Calculated properties

formula  symmetry  system  theory  remark  result  experimental value
monoclinic Al2 Bi3 Ga2 Sb1  Pm  -  optB88-vdW  -  V/N 30 A^3/atom  -
TaNbP2  Imm2  -  GGA-PBE  -  first-shell Ta bond distance (max.) 2.544 Å  -
orthorhombic Ge1 Si2  Imm2  +0.8% (001) biaxial strain  PET-OMAD-S (machine-learned potential)  without LO-TO splitting  highest-frequency Γ mode without LO–TO splitting 471 cm^-1  -
LaLuSe3  C2/m  -  MACE-MPA-0 (machine-learned potential)  doubtful: it relaxed to a cell whose proportions differ from the given one's by over 8%  V/N 30 A^3/atom  -
orthorhombic Au4 In3 Sn1  Pmm2  -3.6% [001] uniaxial strain  CHGNet 0.3.0 (machine-learned potential)  -  V/N 22 A^3/atom  -
B2 TiCu  -  CsCl-type starting geometry  GGA-PBE  -  V/N 15 A^3/atom  TiCu (P4/mmm): volume = 14.08 Å³/atom (diffraction)
rhombohedral B1 Be2 F2 O3 Rb1  R32  -2.4% (0001) biaxial strain  PET-OMat-S+D3(BJ) (machine-learned potential)  -  E(ε) − E(0) 11.99 meV/atom; average in-plane stress (tensile positive) -6.428 GPa  -
trigonal Cd2 Hg1 S4 Zn1  P3m1  (0001) biaxial strain, ε∥ = +1.6%, ε⊥ = 0  Stillinger-Weber (force field)  -  E(ε) − E(0) 6.329 meV/atom; average in-plane stress (tensile positive) 2.625 GPa  -
tetragonal Al1 Nb1 O8 Si2  I-4m2  -  GGA-PBEsol  -  theoretical band-gap energy 3.2 eV  -
rhombohedral Hf1 N5 Nb1 Ti3  R3m  -1% (0001) biaxial strain  GGA-PBE  -  lattice parameter a 3.043 Å; c 37.98 Å; ρ_calc 7.931 g cm⁻³; average nearest-neighbour interatomic distance 2.149 Å; distance from hafnium to the closest atom in its first coordination shell 2.212 Å; first-shell Hf bond distance (max.) 2.214 Å  -
Hf1 S1 Se1  -  nanosheet, +0.8% uniaxial strain along the shortest lattice vector  DFT-LDA  -  in-plane transverse strain -0.146 %  -
tetragonal Ag2 Ba1 O2  I4_1/amd  -  GGA-PBEsol  -  lowest optical-branch frequency at the BZ center (negative for an imaginary mode) 31.58 cm^-1  -
trigonal Mo2 Ru3  P-3m1  -  GGA-PBEsol  -  electronic density of states near the Fermi level (within about 0.2 eV) 0.980 states/eV per atom  -
rhombohedral B4 N5 Sc1  R3m  -  SevenNet-0 (machine-learned potential)  -  heat of formation -1.0 eV per atom  -
tetragonal Pt2 Si2 Th1  I4/mmm  (100) biaxial strain, ε∥ = -3.6%, ε⊥ = 0  r²SCAN  without LO-TO splitting  highest-frequency Γ mode without LO–TO splitting 505 cm^-1  -
GeTiO3  P4mm  -  GW (G₀W₀@LDA)  -  theoretical band-gap energy 3.3 eV  -